DFT results

Task: estimate the r2SCAN+rVV10 shifted to the HSE06 gap result for B₂Br₈NaTl in R-3.
Answer: refractive index at 589 nm (across c) 1.96 and refractive index at 589 nm (along c) 1.95

Q: What does r2SCAN give for OS₂Tm₂ in P2₁/c?
A: The nearest neighbours (Tm–O) is 2.20 Å and the nearest neighbours (Tm–S) is 2.68 Å.

Task: estimate the r2SCAN result for Li₂PuSe₃ in C2/m.
Answer: electron density of states mass 11 m_e, effective density of conduction states at 300 K 8.6e+20 per cm³, distance to the next conduction band of its spin 0.00 eV, hole mass 2.1 m_e, hole density of states mass 4.1 m_e and effective density of valence states at 300 K 2e+20 per cm³

Q: What does r2SCAN give for Au₃Mg₆Pd in P2₁/m?
A: The plasma frequency is 6.16 eV, the rms Fermi velocity is 9.36 ×10⁵ m/s, the resistivity times mean free path is 12.7 ×10⁻¹⁶ Ω m², the lowest plasma frequency is 5.69 eV, the highest plasma frequency is 6.78 eV and the resistivity times mean free path along best axis is 10.8 ×10⁻¹⁶ Ω m².

Q: What does HSE06 give for half-Heusler BiPdY in F-43m?
A: The theoretical band gap is 0.3 eV.
When it is measured, the band gap is 0.1 eV (4.6 K, scanning tunnelling spectroscopy).

Q: What does r2SCAN give for Fe3Ni4Rh in Pmma?
A: The field gradient Vzz (Rh) is -2.92 ×10²¹ V/m² and the field gradient's asymmetry (Rh) is 0.46.

Task: estimate the r2SCAN result for F₆SnTi in C2/c.
Answer: distance to the next valence band 0.30 eV

Q: What does r2SCAN give for TiRhIr2 in P4/mmm?
A: The colour CIELAB (L*) is 84, the colour CIELAB (a*) is -1, the colour CIELAB (b*) is -3 and the colour CIELAB (C*) is 3.

Q: What does r2SCAN+U give for quadruple perovskite Cu₃Mn₄O₁₂Pr in Im-3?
A: The states at the Fermi level per eV per atom of its element (Pr 5d) is 0.004, the states at the Fermi level per eV per atom of its element (Cu 3d) is 0.050, the states at the Fermi level per eV per atom of its element (Mn 3d) is 0.39 and the states at the Fermi level per eV per atom of its element (O 2p) is 0.079.

Q: What does r2SCAN give for Pt₄ScTa in C2/m?
A: The reflectance (450 nm) is 49 %, the reflectance (550 nm) is 49 %, the reflectance (633 nm) is 47 % and the reflectance (650 nm) is 47 %.

Task: estimate the r2SCAN+rVV10 result for Cl₂H₆N₂Pb in C2/m.
Answer: energy of formation -0.7 eV per atom
Experimentally, Cl2H6N2Pb (phase not stated) has a formation enthalpy of -544.8 kJ/mol.

Q: What does r2SCAN give for PPt₈Sr₂ in Amm2?
A: The electrons per atom (filled shells, Pt 5d) is 9.0, the band centre from the Fermi level (filled shells, Pt 5d) is -3.19 eV, the electrons per atom (filled shells, P 3p) is 3.5 and the band centre from the Fermi level (filled shells, P 3p) is -5.56 eV.

Q: What does r2SCAN give for CoCuNNi₂ in P4/mmm?
A: The unscreened plasma energy of free electrons is 3.21 eV, the least unscreened plasma energy over polarisations is 2.97 eV, the lowest plasmon is 12.21 eV, the plasmonic quality −ε1/ε2 at 633 nm is 0.10, the sunlight absorbed by an opaque piece is 48 % and the daylight through a 10 nm film is 39 %.

Q: What does r2SCAN+rVV10 give for GeNaSe₂ in P2/m?
A: The distance to the next valence band is 0.03 eV.

Q: What does r2SCAN+U give for NbVF6 in Fm-3m (remark: elastically unstable)?
A: The elastic constant (C11) is 229 GPa, the elastic constant (C12) is 8.5 GPa and the elastic constant (C44) is 2.5 GPa.

Q: What does r2SCAN give for MnN₂Ra in Cmce?
A: The theoretical band gap is 0.0 eV.

Q: What does r2SCAN give for PtTa₄W₃ in Pmmm?
A: The states at the Fermi level per eV per atom of its element (Ta 5d) is 0.45, the states at the Fermi level per eV per atom of its element (W 5d) is 0.53 and the states at the Fermi level per eV per atom of its element (Pt 5d) is 0.39.

Task: estimate the r2SCAN result for CaPdZn₄ in F-43m.
Answer: colour CIELAB (L*) 85, colour CIELAB (a*) -2, colour CIELAB (b*) 8 and colour CIELAB (C*) 8

Task: estimate the r2SCAN result for NpSi in Cmcm.
Answer: mean Bader charge (Np) 1.10 e and mean Bader charge (Si) -1.10 e

Q: What does r2SCAN give for CuNi₄Sc₅ in P4/mmm (remark: metallic, and in good metals electrons carry most of the heat)?
A: The bulk over shear modulus is 2.52, the longitudinal sound speed is 5.59 km/s, the transverse sound speed is 2.85 km/s, the mean sound speed is 3.19 km/s, the Debye temperature is 378 K and the minimum lattice thermal conductivity is 1.0 W/(m K).

Task: estimate the HSE06 result for Au₃InTe₄Ti in P-43m.
Answer: theoretical least direct gap 1.77 eV, theoretical band gap with spin-orbit coupling 1.45 eV and theoretical least direct gap with spin-orbit coupling 1.65 eV

Task: estimate the r2SCAN result for Zr4RuCu in Cmmm.
Answer: plasma frequency 3.71 eV, rms Fermi velocity 4.20 ×10⁵ m/s, resistivity times mean free path 16.2 ×10⁻¹⁶ Ω m², lowest plasma frequency 3.34 eV, highest plasma frequency 4.03 eV and resistivity times mean free path along best axis 13.7 ×10⁻¹⁶ Ω m²

Task: estimate the r2SCAN+U result for BiMnO₆Sr₃ in P2₁/c.
Answer: elastic constant (C44) 50.4 GPa, elastic constant (C55) 65.0 GPa, elastic constant (C66) 42.4 GPa, elastic constant (C15) 1.8 GPa, elastic constant (C25) 2.0 GPa and elastic constant (C35) 2.5 GPa

Task: estimate the r2SCAN result for C₄La₄Ni₁₃ in Cmmm.
Answer: energy of formation -0.3 eV per atom